First-principles data

With SevenNet-0 (machine-learned potential), we obtain for RbMnSb in P4/nmm, tetragonal (+1.5% (001) biaxial strain) an atomic volume of 34.0 Å3/atom. Experimentally, unstrained RbMnSb (P4/nmm) has a volume of 31.60 Å³/atom (diffraction).

Calculations on Mo4S5Se3 in P3m1, trigonal with GFN1-xTB (tight binding) (remark: doubtful: it relaxed to a cell whose proportions differ from the given one's by over 8%) yield an atomic volume of 18.7 Å3/atom.

With DFT-PBE, we obtain for ZrV3O8 in C2/m, monoclinic (uniaxially strained by -2% along [010]) an atomic volume of 10.7 Å3/atom.

With MACE-MPA-0 (machine-learned potential), we obtain for La7Ir3 in P63mc, hexagonal an atomic volume of 30.1 Å3/atom.

With DFT-PBEsol, we obtain for In3P2As in P3m1, trigonal an atomic volume of 26.1 Å3/atom.

With rigid-ion Morse (force field), we obtain for natisite-type Li2TiGeO5 (under an applied pressure of 15 GPa) (remark: doubtful: it relaxed to a cell whose proportions differ from the given one's by over 8%) an atomic volume of 9.6 Å3/atom.

Calculations on Cr3MnAs4 in P2/m, monoclinic with DFT-PBEsol yield an atomic volume of 15.2 Å3/atom.

Calculations on Zn8S5Se3 in P3m1, trigonal (+3% (0001) biaxial strain) with Stillinger-Weber (force field) yield an atomic volume of 21.7 Å3/atom.

With PET-OMat-S (machine-learned potential), we obtain for Ni4GeSi3 in R3, rhombohedral (-0.5% (0001) biaxial strain) an atomic volume of 11.8 Å3/atom.

With DFT-r2SCAN, we obtain for TaNbSb2O10 in Pm, monoclinic an atomic volume of 13.7 Å3/atom.

With MACE-MPA-0+D3(BJ) (machine-learned potential), we obtain for anatase hafnium oxide an atomic volume of 14.1 Å3/atom. Experiment gives HfO2 (P21/c) a volume of 11.53 Å³/atom (diffraction).

Calculations on SnSSe in P63mc, hexagonal with PBE+D3(BJ) yield an atomic volume of 24.0 Å3/atom.